Simulation summary

## orthorhombic CdP2 in Pna2_1, -1.5% strain applied along the [010] axis
GW (G0W0 from PBE) results
calculated lowest direct bandgap: 2.384 eV
observed: unstrained CdP2 (P43212): band gap = 2.06 eV (single crystal, 300 K)

## monoclinic AlGaTe3 in Cc, +2% biaxial strain parallel to (100)
PBEsol results
lowest ω_opt(Γ) (< 0 if imaginary): 28.47 1/cm

## tetragonal ZrTa7 in P4/mmm
PBEsol results
lowest ω_opt(Γ) (< 0 if imaginary): 71.13 1/cm

## cubic Y3InO in Pm-3m, cell parameters taken from Y3AlO
r2SCAN results
near-Fermi-level density of states (DOS, window half-width ≈ 0.2 eV): 0.551 states/eV per atom

## trigonal KGaPH in P3m1
PET-MAD-S 1.6 (machine-learned potential) results
elastic stiffness c44: 27.61 GPa
Hill-averaged Poisson ratio: 0.214
longitudinal wave velocity of the polycrystalline aggregate: 5.166 km/s
transverse acoustic velocity vT in polycrystalline form: 3.116 km/s
elastic-constant Debye temperature TD: 379.4 K

## monoclinic Na2HPS4 in Cm
PBEsol results
transverse acoustic velocity vT in polycrystalline form: 1.651 km/s
elastic-constant Debye temperature TD: 195.9 K

## monoclinic InSbSeTe2 in C2/m, +1% strain applied along the [010] axis
rVV10 results
volume: 31.6 A^3/atom

## SiGe in P63/mmc
WC results
remark: doubtful: it includes the strain energy of another functional's geometry
energy relative to zinc blende: 274.1 meV atom⁻¹

## hexagonal LiBrF2 in P6_3/mmc
RPA@r2SCAN results
ΔEf: -1.75 eV per atom

## MgPbSn2S3Se in Pm
PBEsol results
Hill shear modulus: 21.01 GPa
E_Hill: 54.37 GPa
Hill-averaged Poisson ratio: 0.294
longitudinal wave velocity of the polycrystalline aggregate: 3.580 km/s
transverse acoustic velocity vT in polycrystalline form: 1.934 km/s
elastic-constant Debye temperature TD: 223.4 K

## B6C in R-3m
rSCAN results
near-Fermi-level density of states (DOS, window half-width ≈ 0.4 eV): 0.138 states/eV per atom

## Cu3Ti-type Cu3Sn, +0.8% biaxial strain parallel to (001)
SevenNet-l3i5 (machine-learned potential) results
E_strain: 0.526 meV atom⁻¹
half-trace of the in-plane stress tensor (compression negative): 0.719 GPa